Within DFT-HSE06, TiNb3W3Al [R3] (+0.75% uniaxial strain along [11-20]) is found to have a volume of 16.5 Å³ per atom.

Sn₄AgAu₂ [R-3m, #166] was studied in DFT-HSE06, where its formation energy equals -0.05 eV per atom.

BaAu2F12 [P-4m2] was studied in rev-vdW-DF2 (remark: doubtful), where its mean electron effective mass equals 1.63 electron masses.

Within DFT-HSE06, Ta₂LaSi₂ [I4/mmm, #139] (remark: doubtful: it includes the strain energy of another functional's geometry) is found to have a formation energy of -0.69 eV per atom.

Within DFT-PBEsol, Al5PAs3Sb [C2] (C2 order with 50% unlike pairs) is found to have a Vickers hardness (empirical estimate) of 5.718 GPa, a longitudinal speed of sound in a polycrystal of 5.770 km/s, a transverse speed of sound in a polycrystal of 3.232 km/s and an elastic Debye temperature of 374.1 K.

Within HSE06+D3(BJ), SnAg₂Cl₆ [R-3, #148] is found to have a theoretical band gap of 3.44 eV.

Within PET-OMat-S+D3(BJ) (machine-learned potential), Ca₃As₂ [P6₃/mmc, #194] (remark: without LO-TO splitting) is found to have a highest zone-center phonon frequency of 286 cm⁻¹.

Within DFT-PBEsol, BiCa₂SbO₆ [C2/m, #12] is found to have a mean electron effective mass of 0.57 electron masses.

Nd2S2Te [I4/mmm] was studied in PET-OMat-S (machine-learned potential) (remark: without LO-TO splitting), where its highest zone-center phonon frequency equals 311 cm⁻¹.

hcp Cu (+4.5% (0001) biaxial strain) was studied in GFN1-xTB (tight binding), where its lowest optical phonon at the zone centre (negative if imaginary) equals 78.62 cm⁻¹.

Al₂Ga₃InN₆ [C222, #21] (-2% (001) biaxial strain) was studied in DFT-r2SCAN, where its volume equals 11.5 Å³ per atom.

Ba2Y2O5 [P4/mmm] was studied in SevenNet-0 (machine-learned potential), where its formation energy equals -3.07 eV per atom.

Ga₄MoVTi [I-4m2, #119] was studied in DFT-PBEsol, where its formation energy equals -0.30 eV per atom.

Within HSE06+D3(BJ), Sn4S6TeSe [Pm] (on the lattice of W4S6TeSe) is found to have a theoretical band gap of 0.00 eV.

Co₉TaHf₂ [R-3m, #166] was studied in DFT-r2SCAN (remark: doubtful: a missing or small moment may come from starting with too little spin, or none), where its formation energy equals -0.03 eV per atom.

In experiments on ZrGeO4 (I41/a), the volume is 10.41 Å³/atom (diffraction). ZrGeO4 [P21/c] was studied in MACE-MPA-0 (machine-learned potential), where its volume equals 11.4 Å³ per atom.

Within DFT (LDA), TiSc₂MgO [P4/mmm, #123] is found to have a density of states within about 0.2 eV of the Fermi level of 0.755 states/eV per atom.

C₈H₈Br₄ [P2₁/c, #14] (at 0.5 GPa) was studied in DFT (LDA), where its theoretical band gap equals 3.17 eV.

Ni₆UGe₆ [P6/mmm, #191] was studied in DFT-PBEsol, where its transverse speed of sound in a polycrystal equals 2.372 km/s and its elastic Debye temperature equals 332.6 K.

Ni₅ZrAs [P4/mmm, #123] was studied in DFT-HSE06, where its density of states within about 0.2 eV of the Fermi level equals 0.297 states/eV per atom.

Within DFT-HSE06, BeAs2 [C2/c] (at 12 GPa) is found to have a lattice constant a of 10.24 Å, a lattice constant b of 10.24 Å, a lattice constant c of 8.029 Å, a density of 5.291 g/cm³, a mean distance to the nearest neighbour of 2.132 Å and a shortest distance from Be to its first shell of neighbours of 2.111 Å.

Within PET-OMAD-S (machine-learned potential), AlTaTi [P6₃/mmc, #194] is found to have a shear modulus (Hill average) of 64.85 GPa, a Young's modulus (Hill average) of 167.9 GPa, an elastic constant C11 of 229.4 GPa, an elastic constant C12 of 125.7 GPa, an elastic constant C13 of 52.21 GPa and an elastic constant C33 of 305.3 GPa.

Within DFT-HSE06, AuLuSi [P-6m2, #187] is found to have a theoretical band gap of 0.00 eV.

AlCu₃Co₄ [Cm, #8] was studied in DFT-PBEsol, where its volume equals 11.1 Å³ per atom.

Within TM, SnGeO₃ [Cmcm, #63] (remark: doubtful) is found to have a theoretical smallest direct gap of 0.628 eV.

Within DFT-r2SCAN, Ti₃LuN₄ [P6₃/mmc, #194] is found to have a theoretical band gap of 0.00 eV.

InAg₂Ca₃ [P4/mmm, #123] was studied in HISS, where its theoretical band gap equals 0.00 eV.

SnGeSi₇C₃ [Cm, #8] (-4.5% (001) biaxial strain, out-of-plane dimension fixed) was studied in MGGAC, where its density of states within about 0.4 eV of the Fermi level equals 0.139 states/eV per atom.

Within rMS-RPBEl, CrNbN [P4/nmm, #129] (+1% [110] uniaxial strain) is found to have a density of states within about 0.2 eV of the Fermi level of 0.373 states/eV per atom, an energy relative to the unstrained cell of 2.074 meV/atom and a uniaxial stress, positive in tension of 6.138 GPa.

Within r2SCAN+D3(BJ), Sr2NiO2Br2 [I4/mmm] (spins alternating (110) planes) (remark: doubtful: it includes the strain energy of another functional's geometry) is found to have an energy relative to the ferromagnetic start of 139.9 meV per Ni atom.

Within DFT-PBEsol, InLa₂Te [Pmmm, #47] is found to have a formation energy of -0.96 eV per atom.

Within DFT-HSE06, AgBC₄N₄ [P-43m, #215] (-0.8% [001] uniaxial strain) is found to have a volume of 19.3 Å³ per atom.